First-principles data

Calculations on Ce₂PdPt₅Al₄ [Cmmm, No. 65] with DFT-PBEsol yield a mean atomic volume of 17 A^3/atom. With r2SCAN+D3(BJ), we obtain for LaFCl₂ [P6₃/mmc, No. 194] a mean atomic volume of 24 A^3/atom. Calculations on Sc₄Pt₂AuNi [R3̄m, No. 166] (at 8 GPa) with DFT-r2SCAN yield a mean atomic volume of 17 A^3/atom. With DFT-r2SCAN, we obtain for MgZn₃Cd₂S₂Se₄ [Cm, No. 8] a mean atomic volume of 24 A^3/atom. Calculations on Au₅In [P2/m, No. 10] with PET-OMat-S (machine-learned potential) (remark: doubtful) yield a mean atomic volume of 19 A^3/atom. Calculations on La₂YO₂ [I4/mmm, No. 139] (+1.2% uniaxial deformation along [100]) with PET-MAD-S 1.6 (machine-learned potential) yield a mean atomic volume of 28 A^3/atom. With DFT (LDA), we obtain for Bi₅SeS₄ [Immm, No. 71] a mean atomic volume of 25 A^3/atom. With DFT-r2SCAN, we obtain for Sn2Ge5Se7 [R-3m] (-1.5% biaxial strain in the (0001) plane) a mean atomic volume of 23 A^3/atom. Calculations on SrCaSiO₄ [Cmcm, No. 63] with DFT-PBEsol yield a mean atomic volume of 11 A^3/atom. In the lab, SrCaSiO4 (Pna21) shows a volume of 13.21 Å³/atom (diffraction). Calculations on AgCuNiSn [Pmmm, No. 47] with DFT-PBEsol yield a mean atomic volume of 15 A^3/atom. Calculations on AuAg₄ [Immm, No. 71] with HSE12 yield a mean atomic volume of 18 A^3/atom. Calculations on hcp Sc [P6₃/mmc, No. 194] with DFT (LDA) yield a mean atomic volume of 23 A^3/atom. Measurements on Sc (P63/mmc) find a volume of 24.97 Å³/atom (diffraction).